## CsSb2Se6 [Fd-3m], at 4.5 GPa
CHGNet 0.3.0 (machine-learned potential) results
volume: 29.6 Å³ per atom

## Hg7Se2Te5 [R3m]
Stillinger-Weber (force field) results
volume: 32.0 Å³ per atom

## Nb5As4 [I4/m]
AM05 results
volume: 18.3 Å³ per atom

## In2AlN3 [Cmc2_1], -3% [010] uniaxial strain
PET-OMAD-S+D3(BJ) (machine-learned potential) results
volume: 13.2 Å³ per atom

## ordered Ga0.5Al1.5O3 [R3], biaxially strained by -1.5% in the (0001) plane
MACE-MPA-0 (machine-learned potential) results
volume: 8.8 Å³ per atom

## scandium orthoaluminate [R3m]
r2SCAN results
volume: 10.4 Å³ per atom
experiment: ScAlO3 (Pnma): volume = 9.30 Å³/atom (283 K, diffraction)

## Nb2MnRu5C2 [P4/mbm]
PBE results
volume: 12.8 Å³ per atom

## Cu2NI [C2]
PET-OMAD-S (machine-learned potential) results
volume: 19.3 Å³ per atom

## villiaumite (sodium fluoride), biaxially strained by +1.5% in the (111) plane
PET-OMat-S (machine-learned potential) results
volume: 13.2 Å³ per atom
experiment: unstrained NaF (Fm-3m): volume = 12.49 Å³/atom (341 K, diffraction)

## ordered GaSb0.25As0.75 [P-43m], -1.5% [110] uniaxial strain
PET-OMAD-S (machine-learned potential) results
volume: 23.9 Å³ per atom

## B3 beryllium selenide
GFN1-xTB (tight binding) results
volume: 17.0 Å³ per atom

## La4Se3 [R-3m]
PBE results
volume: 31.6 Å³ per atom

## GaAlAsBi [I2_12_12_1], biaxially strained by +2% in the (001) plane
PBEsol results
volume: 27.4 Å³ per atom

## WSiGe [P3_212], -0.75% [0001] uniaxial strain
MACE-MPA-0 (machine-learned potential) results
volume: 14.1 Å³ per atom

## MnTe [P63/mmc]
PBEsol results
volume: 21.5 Å³ per atom
experiment: volume = 25.08 Å³/atom (diffraction)

## GaTa [Cmmm], +3% [010] uniaxial strain
PBE results
volume: 17.0 Å³ per atom

## TiNbO4 [Cmmm]
PBE results
volume: 11.4 Å³ per atom

## Hf2TiN3 [C2/m]
PET-OMAD-S (machine-learned potential) results
volume: 10.7 Å³ per atom

## ordered HgSe0.5S0.5 [P-4m2], biaxially strained by -2.4% in the (100) plane
rSCAN results
volume: 27.2 Å³ per atom

## half-Heusler TiPtSn
PET-OMat-S (machine-learned potential) results
volume: 20.2 Å³ per atom
experiment: volume = 19.48 Å³/atom (diffraction)

## bcc indium metal
RPBE results
volume: 29.2 Å³ per atom
experiment: In (I4/mmm): volume = 25.49 Å³/atom (diffraction)

## zinc tin nitride [R3m]
PBE+D3(BJ) results
volume: 13.7 Å³ per atom

## ordered Ta0.5Nb0.5Ru3 [P4/mmm], +0.75% [100] uniaxial strain
r2SCAN results
volume: 14.6 Å³ per atom

## Li2BiNbO6 [R3]
PET-OMAD-S (machine-learned potential) results
volume: 11.0 Å³ per atom

## tetragonal strontium tin oxide [I4/mcm]
PBEsol results
volume: 13.2 Å³ per atom
experiment: SrSnO3 (Pnma): volume = 13.13 Å³/atom (diffraction)

## Nb2Mo3Co3 [Amm2]
PBE results
volume: 14.5 Å³ per atom

## HfZr4VN6 [Pm]
MACE-MPA-0 (machine-learned potential) results
volume: 11.6 Å³ per atom

## MoCrC2 [P-3m1]
LAK results
volume: 9.7 Å³ per atom

## LiCu3Al4O8 [C2], -1.5% biaxial strain in the (010) plane
rigid-ion Morse (force field) results
volume: 9.6 Å³ per atom

## Ge2Si [I4/mmm]
PBEsol results
volume: 17.4 Å³ per atom

## AuBiZr2O6 [P4/mmm], under 6 GPa
LDA results
volume: 12.9 Å³ per atom

## GeSn2ZnO4 [P4/nmm]
rVV10 results
volume: 16.3 Å³ per atom